DFT results

Calculations on the Au2CuSn3 (100) surface (C2/m) (film 6.5 angstroms in thickness) with HSE06 yield a theoretical band gap of 0.0 eV.

With r2SCAN, we obtain for the Rh2Pt5 (100) surface (C2/m) (film 8.6 angstroms in thickness) a theoretical band gap of 0.0 eV.

With HSE12, we obtain for the Nb6WPd (100) surface (I4/mmm) (film 6.9 angstroms in thickness) a theoretical band gap of 0.0 eV.

With HSE06+D3, we obtain for a free-standing 2D crystal of B2S2O9 (C2) (N = 2 layers) a theoretical band gap of 9.4 eV.

With HSE06, we obtain for the Ta2WMn (001) surface (Pmma) (film 8.8 angstroms in thickness) a theoretical band gap of 0.0 eV.

With HISS+SOC, we obtain for PtPdCu2 (Fm-3m) a theoretical band gap of 0.0 eV.

With HSEsol, we obtain for the Hf3RhPd2Al3 (10-10) surface (P-62m) (film 6.2 angstroms in thickness) a theoretical band gap of 0.0 eV.

Calculations on the ordered Mg0.25Cd0.25Zn0.5O (100) surface (I-4m2) (film 4.4 angstroms in thickness) with HSE06 yield a theoretical band gap of 2.1 eV.

With HISS, we obtain for RhPCl2 (P3m1) a theoretical band gap of 3.6 eV.

Calculations on TiTaMo2 (P4mm) with HSE06 yield a theoretical band gap of 0.0 eV.

Calculations on the HfCoAl2 (001) surface (Cmcm) (film 9.9 angstroms in thickness) with HISS yield a theoretical band gap of 0.0 eV.

With HSE06, we obtain for a slab model of the (110) surface of Y2CuGa (roughly 7 angstroms thick) a theoretical band gap of 0.0 eV.

With optB88-vdW, we obtain for the BaSn2Te3 (11-20) surface (P-3m1) (film 9.2 angstroms in thickness) a theoretical band gap of 1.2 eV.

With HSE12s+SOC, we obtain for the HfWN (11-20) surface (P3m1) (film 6.2 angstroms in thickness) a theoretical band gap of 0.0 eV.

With r2SCAN+rVV10, we obtain for the (110) surface of TaNiAl2 (P4/mmm) (8.0 Å film) a theoretical band gap of 0.0 eV.

With HSE03, we obtain for the NbNi3 (0001) surface (P63/mmc) (film 4.3 angstroms in thickness) a theoretical band gap of 0.0 eV.

Calculations on half-Heusler TiPtGe with HSE06 yield a theoretical band gap of 1.7 eV.

With HSE06+D3, we obtain for a sheet of GaAlSe3 (Cmc21) (3 layers) a theoretical band gap of 2.8 eV.

Calculations on the Mg3Pd4Al2 (0001) surface (P-3m1) (film 8.4 angstroms in thickness) with r2SCAN yield a theoretical band gap of 0.0 eV.

Calculations on a (110) film of Sc4Ru3Si (about 9 Å thick (on the ordered crystal's own axes), with Os for the outermost Ru) with PBEsol yield a theoretical band gap of 0.0 eV.

Calculations on MnNiSTe (R3m) with r2SCAN+rVV10 yield a theoretical band gap of 0.0 eV.

With TASK, we obtain for a free-standing 2D crystal of tungsten telluride (P-6m2) (1 layer thick) a theoretical band gap of 1.2 eV. Experiment gives WTe2 (Pmn21) a band gap of 0.07 eV (nanostructure, 1 layer, micro-focus laser ARPES at 30-40 K).

Calculations on the (010) surface of ZrGe (Cmcm) (15.1 Å film) with PBEsol yield a theoretical band gap of 0.0 eV. Experimentally, bulk ZrGe (Pnma) has a band gap of 0 eV (metallic, no gap).

With r2SCAN+SOC, we obtain for WMo2Si6 (Fmmm) a theoretical band gap of 0.0 eV.

With r2SCAN, we obtain for the (010) surface of TiTaMo4 (Cmmm) (4.8 Å film) a theoretical band gap of 0.0 eV.

Calculations on the (010) surface of PdAuAg4 (C2/m) (8.1 Å film) with LDA yield a theoretical band gap of 0.0 eV.

With HSE06, we obtain for the (100) surface of Sr2In3Bi2 (C2/m) (16.8 Å film) a theoretical band gap of 0.0 eV.

Calculations on barium titanium selenide (P3m1) with HSE06 yield a theoretical band gap of 1.2 eV. As measured, BaTiSe3 (P31c) has a band gap of 0.2 eV (lowest absorption edge in polarised infrared transmission).

With HSE06+D3(BJ), we obtain for a sheet of TaTe2 (R3m) (3 layers) a theoretical band gap of 0.0 eV. When bulk TaTe2 (C2/m) is measured, the band gap is 0 eV (metallic, no gap).

With TPSS, we obtain for the ordered Mg0.5Cd0.5S (010) surface (Pna21) (film 4.1 angstroms in thickness) a theoretical band gap of 3.1 eV.

Calculations on Co11Pb5 (Pm-3m) with PBEsol yield a theoretical band gap of 0.0 eV.

With r2SCAN, we obtain for the C49 hafnium digermanide (100) surface (film 9.5 angstroms in thickness) a theoretical band gap of 0.0 eV. Experiment gives bulk HfGe2 (Cmcm) a band gap of 0 eV (a metal, no gap).